DFT results

ZrSSe (R3m) by GFN1-xTB (tight binding) (remark: doubtful: it relaxed to a cell whose proportions differ from the given one's by over 8%; without LO-TO splitting) => highest phonon wavenumber at q = 0 (without LO–TO splitting) 289 cm⁻¹
lead titanium oxide (PbTiO<sub>3</sub>) (Amm2), ε<sub>biax</sub> = +1.5% in the (001) plane by SevenNet-l3i5 (machine-learned potential) (remark: without LO-TO splitting) => highest phonon wavenumber at q = 0 (without LO–TO splitting) 573 cm⁻¹ [measured: unstrained PbTiO3 (tetragonal, P4mm): highest zone-centre phonon = 794 cm⁻¹ (single crystal, A1(LO3) mode, Raman)]
magnesium phosphide (Mg<sub>3</sub>P<sub>2</sub>) (P-3m1) by r2SCAN+D3(BJ) (remark: without LO-TO splitting) => highest phonon wavenumber at q = 0 (without LO–TO splitting) 356 cm⁻¹
Ga2AlN3 (Immm), -3% uniaxial strain along [100], other dimensions held by PBEsol (remark: without LO-TO splitting) => highest phonon wavenumber at q = 0 (without LO–TO splitting) 637 cm⁻¹
alpha-GaN by revPBE (remark: without LO-TO splitting) => highest phonon wavenumber at q = 0 (without LO–TO splitting) 643 cm⁻¹ [measured: highest zone-centre phonon = 692 cm⁻¹ (300 K, inelastic x-ray scattering)]
cesium lanthanum chloride (CsLaCl<sub>4</sub>) (R-3m), under 3 GPa pressure by WC (remark: without LO-TO splitting) => highest phonon wavenumber at q = 0 (without LO–TO splitting) 268 cm⁻¹
Mg-Pd compound MgPd (Pm-3m), lattice fixed to that of MgAg by SevenNet-0 (machine-learned potential) (remark: without LO-TO splitting) => highest phonon wavenumber at q = 0 (without LO–TO splitting) 137 cm⁻¹
SiGe (P63mc), -1.5% biaxial strain in the (11-20) plane by GFN1-xTB (tight binding) (remark: without LO-TO splitting) => highest phonon wavenumber at q = 0 (without LO–TO splitting) 452 cm⁻¹ [measured: Si0.5Ge0.5 (diamond-type random alloy, Fd-3m): highest zone-centre phonon = 490 cm⁻¹ (film, 300 K, Raman scattering)]
cobalt zinc telluride (CoZnTe<sub>2</sub>) (P3m1) by MACE-MPA-0 (machine-learned potential) (remark: without LO-TO splitting) => highest phonon wavenumber at q = 0 (without LO–TO splitting) 199 cm⁻¹
In<sub>4</sub>Sb<sub>3</sub>P (P-43m) by AM05 (remark: without LO-TO splitting) => highest phonon wavenumber at q = 0 (without LO–TO splitting) 272 cm⁻¹
hcp Ru (P63/mmc), +1% biaxial strain in the (0001) plane by PET-OMat-S (machine-learned potential) (remark: without LO-TO splitting) => highest phonon wavenumber at q = 0 (without LO–TO splitting) 244 cm⁻¹
Sc2InN3 (P4/mmm), +4.5% uniaxial strain along [001] by r2SCAN (remark: without LO-TO splitting) => highest phonon wavenumber at q = 0 (without LO–TO splitting) 575 cm⁻¹
2H-SiC (P6<sub>3</sub>mc), starting prototype: wurtzite by PBEsol (remark: without LO-TO splitting) => highest phonon wavenumber at q = 0 (without LO–TO splitting) 826 cm⁻¹ [measured: SiC (3-layer polytype, F-43m): highest zone-centre phonon = 795 cm⁻¹ (Raman)]
HfSiGe<sub>2</sub> (P-4m2) by PET-OMat-S (machine-learned potential) (remark: without LO-TO splitting) => highest phonon wavenumber at q = 0 (without LO–TO splitting) 338 cm⁻¹
titanium tin selenide (TiSnSe<sub>4</sub>) (P3m1), +1.5% [0001] uniaxial strain by PBE+D3(BJ) (remark: without LO-TO splitting) => highest phonon wavenumber at q = 0 (without LO–TO splitting) 271 cm⁻¹
zinc-blende GaAs, ε<sub>biax</sub> = -2% in the (001) plane by LDA (remark: without LO-TO splitting) => highest phonon wavenumber at q = 0 (without LO–TO splitting) 278 cm⁻¹ [measured: unstrained GaAs (F-43m): highest zone-centre phonon = 269 cm⁻¹ (far-infrared ellipsometry)]
AlGaNP (Pm), [001], [100] shear strain component = +2.25% by PET-OMat-S (machine-learned potential) (remark: without LO-TO splitting) => highest phonon wavenumber at q = 0 (without LO–TO splitting) 671 cm⁻¹
calcium manganese fluoride (CaMnF<sub>4</sub>) (I4/mcm), ε<sub>biax</sub> = -2.4% in the (001) plane by SevenNet-l3i5 (machine-learned potential) (remark: without LO-TO splitting) => highest phonon wavenumber at q = 0 (without LO–TO splitting) 406 cm⁻¹
tin zinc oxide (Sn<sub>2</sub>ZnO<sub>3</sub>), two-dimensional crystal by PET-OMAD-S (machine-learned potential) (remark: without LO-TO splitting) => highest phonon wavenumber at q = 0 (without LO–TO splitting) 542 cm⁻¹
indium gallium arsenide (InGa<sub>2</sub>As<sub>3</sub>) (P3m1), ε<sub>biax</sub> = +1.6% in the (10-10) plane by GFN1-xTB (tight binding) (remark: without LO-TO splitting) => highest phonon wavenumber at q = 0 (without LO–TO splitting) 235 cm⁻¹
sodium gold oxide (Na<sub>3</sub>AuO) (Pm-3m) by SCAN (remark: without LO-TO splitting) => highest phonon wavenumber at q = 0 (without LO–TO splitting) 386 cm⁻¹
Mg<sub>2</sub>TiGeO<sub>6</sub> (R3) by MACE-MPA-0 (machine-learned potential) (remark: without LO-TO splitting) => highest phonon wavenumber at q = 0 (without LO–TO splitting) 684 cm⁻¹
lanthanum yttrium oxide (La<sub>5</sub>YO<sub>9</sub>) (P3m1) by MACE-MPA-0 (machine-learned potential) (remark: without LO-TO splitting) => highest phonon wavenumber at q = 0 (without LO–TO splitting) 503 cm⁻¹
cadmium zinc sulfide (CdZn<sub>4</sub>S<sub>5</sub>) (R3m) by Stillinger-Weber (force field) (remark: without LO-TO splitting) => highest phonon wavenumber at q = 0 (without LO–TO splitting) 463 cm⁻¹
RbC8 (P6/mmm) by PBEsol (remark: without LO-TO splitting) => highest phonon wavenumber at q = 0 (without LO–TO splitting) 1363 cm⁻¹ [measured: RbC8 (Fddd): highest zone-centre phonon = 1490 cm⁻¹ (4 K, Raman)]
B2 RuAl (Pm-3m), under 2 GPa pressure by r2SCAN (remark: without LO-TO splitting) => highest phonon wavenumber at q = 0 (without LO–TO splitting) 330 cm⁻¹
zinc-blende InSb (F-43m), ε<sub>biax</sub> = +3% in the (001) plane by r2SCAN (remark: doubtful: differences from other cells or methods may come from unequal k-meshes, smearings or other settings; without LO-TO splitting) => highest phonon wavenumber at q = 0 (without LO–TO splitting) 168 cm⁻¹ [measured: unstrained InSb (F-43m): highest zone-centre phonon = 184.8 cm⁻¹]
barium tin lead oxide (BaSnPb<sub>2</sub>O<sub>6</sub>) (P4/mmm) by MACE-MPA-0 (machine-learned potential) (remark: without LO-TO splitting) => highest phonon wavenumber at q = 0 (without LO–TO splitting) 646 cm⁻¹
potassium magnesium arsenide (KMgAs) (P4/nmm), ε<sub>biax</sub> = +1.5% in the (100) plane by PBE (remark: without LO-TO splitting) => highest phonon wavenumber at q = 0 (without LO–TO splitting) 285 cm⁻¹
Si2GeSn (P-4m2), +2.4% biaxial strain in the (001) plane, other dimensions held by LDA (remark: without LO-TO splitting) => highest phonon wavenumber at q = 0 (without LO–TO splitting) 356 cm⁻¹
SnGe<sub>2</sub>Se<sub>3</sub> (P3m1) by SevenNet-l3i5 (machine-learned potential) (remark: without LO-TO splitting) => highest phonon wavenumber at q = 0 (without LO–TO splitting) 198 cm⁻¹
Si<sub>3</sub>N<sub>2</sub>P<sub>2</sub> (P2<sub>1</sub>/m) by PET-OMat-S (machine-learned potential) (remark: without LO-TO splitting) => highest phonon wavenumber at q = 0 (without LO–TO splitting) 972 cm⁻¹